Computed values

When the copper zinc vanadium sulfide Cu2ZnVS4 (I-42m, #121) (on the lattice of Cu2ZnSnS4) is calculated with r²SCAN, the magnetic moment is 0.1 μB per atom.

We ran r²SCAN on the Co-Cu-Ni compound Co3CuNi2 (P3m1, #156) (on the lattice of Co3PtNi2) and found that its magnetic moment is 1.1 μB per atom.

We ran HSE06 on Fe13Ge3 (Pm-3m) (+1.5% uniaxial strain along [111]) and found that its magnetic moment is 2.4 μB per atom.

We ran PBEsol on EuCuSH (P4/nmm, #129) and found that its magnetic moment is 1.7 μB per atom.

When MnS6F2 (C2/m, #12) (spins ferromagnetic) is calculated with DD-r2SCANH, the magnetic moment is 0.6 μB per atom.

We ran PBEsol on MnRh (Pm-3m) and found that its magnetic moment is 2.0 μB per atom.

We ran v2-sregTM on V2TiMoS8 (Pmm2) and found that its magnetic moment is 0.1 μB per atom.

When the Mn-Fe-Co compound MnFe3Co (I4mm, #107) (on the lattice of MnFe3Pt) is calculated with TASK, the magnetic moment is 2.7 μB per atom.

When Cr2BiTe6 (P-31m) (spins alternating (11-20) planes) is calculated with HSE06, the magnetic moment is 0.0 μB per atom.

When the Mn-Co-Sn-Pb compound Mn4Co8SnPb3 (Pm-3m, #221) (+0.8% uniaxial strain along [001]) is calculated with r²SCAN, the magnetic moment is 1.3 μB per atom.

We ran vdW-DF-C09 on MnPSe4 (C2/m) and found that its magnetic moment is 0.4 μB per atom.

We ran r²SCAN on the U-Co-Al compound UCoAl4 (P-62m, #189) (+2% uniaxial strain along [0001]) (remark: doubtful) and found that its magnetic moment is 0.4 μB per atom.

We ran BEEF-vdW on Fe3Ge (Fm-3m) (+1.5% uniaxial strain along [111]) and found that its magnetic moment is 1.3 μB per atom. As measured, unstrained Fe3Ge (Fm-3m) has a saturation moment per atom of 1.323 μB (saturation magnetisation).

When the cesium rhodium chloride Cs2RhCl5 (P4/mmm, #123) is calculated with SCAN+rVV10, the magnetic moment is 0.0 μB per atom.

When FePd2Ni5 (I4/mmm) (at 1.5 GPa) is calculated with LDA, the magnetic moment is 0.8 μB per atom.

When the potassium rhenium bromide KReBr6 (R-3, #148) is calculated with r2SCAN+SOC, the magnetic moment is 0.2 μB per atom.